Simulation summary

Within DFT-PBEsol, Fr2TiCl6 in Fm-3m is found to have a computed band gap of 2.29 eV.
Within r2SCAN+rVV10, tetragonal CuNiSn₄ in P4/mmm is found to have a density of states within about 0.2 eV of the Fermi level of 0.340 states/eV per atom.
Within MACE-MPA-0 (machine-learned potential), monoclinic Sr₂Ir₂ZnCd₃ in Pm is found to have a transverse speed of sound in a polycrystal of 1.607 km/s and an elastic Debye temperature of 182.7 K.
antiperovskite Co₃CuN was studied in optB86b-vdW, where its magnetic moment equals 0.78 μB/atom.
Within DFT-HSE06, Hf2Pt2ZnHg in C2/m (remark: without LO-TO splitting) is found to have a highest zone-center phonon of 204 cm-1.
Within DFT-PBEsol, In6As5N in P31m (+1% biaxial strain in the (10-10) plane) (remark: without LO-TO splitting) is found to have a highest zone-center phonon of 469 cm-1.
TaW2Ti in Imm2 (on the lattice of TaW2Mo) was studied in DFT-HSE06, where its density of states within about 0.2 eV of the Fermi level equals 0.689 states/eV per atom and its mean Fermi velocity equals 5.129 10⁵ m/s.
Within PET-OMat-S (machine-learned potential), tetragonal BaSiN₂ in I4̄2d ((110) biaxial strain, ε = +1.6%) (remark: without LO-TO splitting) is found to have a highest zone-center phonon of 924 cm-1.
Within BEEF-vdW, cubic Fr₂MoCuI₆ in Fm3̄m (P = 0.5 GPa) (remark: not the ground state) is found to have a lowest optical phonon at the zone centre (negative if imaginary) of -37.62 cm⁻¹.
tetragonal Ba₂IrO₄ in I4/mmm ((110) biaxial strain, ε = -0.5%) was studied in SG4, where its volume equals 14.9 Å³/atom.
Within MACE-MPA-0 (machine-learned potential), K2Li2PbO4 in C2/m is found to have a shear modulus (Hill average) of 26.04 GPa, a Young's modulus (Hill average) of 68.02 GPa, a Poisson's ratio (Hill average) of 0.306, a longitudinal speed of sound in a polycrystal of 4.453 km/s, a transverse speed of sound in a polycrystal of 2.354 km/s and an elastic Debye temperature of 323.0 K.
Within DFT (LDA), tetragonal MgTi₂Sn in P4/mmm (same cell size and shape as MgSc₂Sn) (remark: doubtful) is found to have a density of states within about 0.2 eV of the Fermi level of 1.310 states/eV per atom, a mean Fermi velocity of 2.321 10⁵ m/s and a largest spin moment on one atom of 0.000 μB.
Within DFT-r2SCAN, tetragonal Sc₃Ru₂Pt in P4/mmm is found to have a formation energy of -0.91 eV/atom.
Within DFT-PBEsol, tetragonal CuAl₂PSe₂ in I4̄m2 (remark: doubtful) is found to have an electron effective mass of 0.23 m_e.
tetragonal Ti₂VSi₂ in P4/mbm (uniaxial [110] strain of +0.5%) was studied in MACE-MPA-0 (machine-learned potential), where its volume equals 14.7 Å³/atom.
Within DFT-r2SCAN, Fe2InPb in Imm2 is found to have a mean distance from Pb to its 6 nearest neighbours of 2.730 Å.
Within M06-2X, tetragonal Al₆PAs₅ in P4̄m2 is found to have a computed smallest direct gap of 4.143 eV.
As measured, unstrained Li2O (Fm-3m) has an electronic permittivity of 2.68 (infrared reflectivity) and a refractive index of 1.644 (at 589 nm, handbook value). anticotunnite Li₂O ((001) biaxial strain, ε = +1.2%) was studied in DFT-r2SCAN, where its lowest optical phonon at the zone centre (negative if imaginary) equals 159.3 cm⁻¹, its mean electronic relative permittivity equals 2.871 and its long-wavelength refractive index (mean over directions) equals 1.694.
Within SevenNet-0 (machine-learned potential), orthorhombic CaSnO₂ in Pmmn is found to have a volume of 20.3 Å³/atom.
Within DFT-r2SCAN, trigonal InCdGaF₆ in P312 is found to have a static dielectric constant of 11.7.
Within optPBE-vdW, LaRu2 in Fd-3m (on the lattice of LaCo2) is found to have a density of states within about 0.2 eV of the Fermi level of 1.290 states/eV per atom.
Within HSE12s, tetragonal Ni₂AuAl in P4/mmm is found to have a density of states within about 0.2 eV of the Fermi level of 0.158 states/eV per atom and a mean Fermi velocity of 5.803 10⁵ m/s.
Within SG4, hexagonal Lu in P6₃/mmc ((112̄0) biaxial strain, ε = +3%) is found to have a lowest optical phonon at the zone centre (negative if imaginary) of 67.22 cm⁻¹.
Within DFT-PBEsol, orthorhombic HgCd₂Te₃ in Pmn2₁ is found to have a lowest optical phonon at the zone centre (negative if imaginary) of 21.26 cm⁻¹, a mean lattice thermal conductivity at 300 K of 1.726 W/(m K) and a mean lattice thermal conductivity at 300 K with a single isotope of each element of 1.735 W/(m K).
In experiments on unstrained Cu2GeS3 (Cc), the band gap is 1.59 eV (exciton photoluminescence). monoclinic Cu₂GeS₃ (uniaxial [001] strain of +0.8%) was studied in HISS, where its computed smallest direct gap equals 1.972 eV, its energy relative to the unstrained cell equals 0.390 meV/atom and its uniaxial stress, positive in tension equals 0.860 GPa.
Sc3Pt2Al in Immm (-3% biaxial strain in the (001) plane) was studied in DFT-HSE06, where its volume equals 18.3 Å³/atom.
tetragonal LiBS₂ in I4̄2d was studied in DFT-r2SCAN, where its electron effective mass equals 0.42 m_e.
Within DFT-HSE06, orthorhombic BaSr₃Co₂Pd₂N₂ in Fmmm ((010) biaxial strain, ε = -0.5%) is found to have a volume of 20.8 Å³/atom.
MoSi2-type Au₂Al in I4/mmm ((110) biaxial strain, ε = +2%) was studied in PET-OMAD-S (machine-learned potential), where its volume equals 16.3 Å³/atom.
tetragonal PbGeP₂ in I4̄2d (same cell size and shape as CdGeP₂) was studied in DFT-r2SCAN, where its lowest optical phonon at the zone centre (negative if imaginary) equals -108.4 cm⁻¹.
Within Stillinger-Weber (force field), Cd2Hg4SeS5 in Cm is found to have a transverse speed of sound in a polycrystal of 2.019 km/s and an elastic Debye temperature of 228.3 K.
monoclinic WPt₅ in P2/m was studied in DFT-r2SCAN, where its volume equals 15.3 Å³/atom.